Crystal	Symmetry	Case	Theory	Remark	Result	experiment
orthorhombic strontium chromium oxide (Sr$_{2}$Cr$_{2}$O$_{5}$)	Pmmm, #47	-	LDA	-	DOS near E$_{F}$ (about ±0.2 eV) 0.651 states/eV per atom; spin polarization ratio near the Fermi energy 76.14 %; max. atomic spin moment m$_{s}$ 2.199 μ_B	-
monoclinic Pb$_{3}$ZrTiSnO$_{9}$	Cm, #8	(010) in-plane biaxial strain of -0.5%	PET-OMAD-S (machine-learned potential)	-	strain-induced change in total energy 0.420 meV/atom; mean biaxial stress (tension positive) -0.998 GPa	-
TiTaNi5Pt	Pmm2	-	PBEsol	-	lowest zone-centre optic mode frequency (negative when imaginary) 111.4 cm⁻¹	-
CsRbO8BrCl	R3m	-	MN12-SX	-	theoretical band gap 6.18 eV	-
Ag4Pt3	Imm2	-	PET-OMat-S (machine-learned potential)	-	volume 16.6 Å3/atom	-
monoclinic Ni$_{2}$Cu$_{4}$Al$_{7}$Sn intermetallic	Pm, #6	-	PBEsol	-	theoretical band gap 0.00 eV	-
tetragonal RuAuCd$_{2}$In$_{2}$ intermetallic	P4/mmm, #123	-	HSE12s	-	theoretical band gap 0.00 eV	-
Mo2CoNiSi2	F-43m	-	r²SCAN	-	mass per unit volume 7.181 g/cc; average distance from each atom to its closest neighbor 2.365 Å; unit-cell parameter a 11.06 Å; avg. NN distance at the Co site (8 neighbors) 2.392 Å	-
rhombohedral Pt$_{2}$PdNi$_{4}$ intermetallic	R3m, #160	ferromagnetically ordered	PBEsol	-	net spin moment 0.51 μ_B/atom	-
trigonal hafnium tantalum tungsten sulfide (Hf$_{2}$TaWS$_{8}$)	P3m1, #156	-	r2SCAN-L	doubtful: it includes the strain energy of another functional's geometry	heat of formation -1.28 eV atom⁻¹	-
trigonal Gd$_{2}$CN$_{2}$O$_{2}$	P-3m1, #164	-	HSE06	-	theoretical band gap 4.97 eV	-
tetragonal rubidium magnesium antimonide (RbMgSb)	P4/nmm, #129	-	PBEsol	-	hole effective mass m$_{h}$* harmonically averaged over directions 0.478 m_e; modulus of rigidity (Hill average) 13.92 GPa; Young's modulus E in the Hill approximation 34.59 GPa; elastic stiffness coefficient c$_{11}$ 52.37 GPa; elastic stiffness coefficient c$_{12}$ 7.73 GPa	-
orthorhombic titanium tantalum carbide (Ti$_{3}$TaC$_{3}$)	Cmcm, #63	-	r²SCAN	-	distance from tantalum to the furthest atom in its first coordination sphere 2.174 Å	-
tetragonal Nb$_{3}$Au$_{2}$ intermetallic	I4/mmm, #139	-	r²SCAN	-	volume 17.7 Å3/atom	volume 17.34 Å³/atom (diffraction)
orthorhombic hafnium titanium nickel germanide (Hf$_{2}$TiNi$_{4}$Ge$_{4}$)	Immm, #71	uniaxial strain ε = +0.8% along [010]	SG4	-	theoretical band gap 0.00 eV	-
Ir2Co5	R-3m	+2.25% biaxial strain in the (0001) plane, other dimensions held	PBEsol	-	net spin moment 1.29 μ_B/atom	-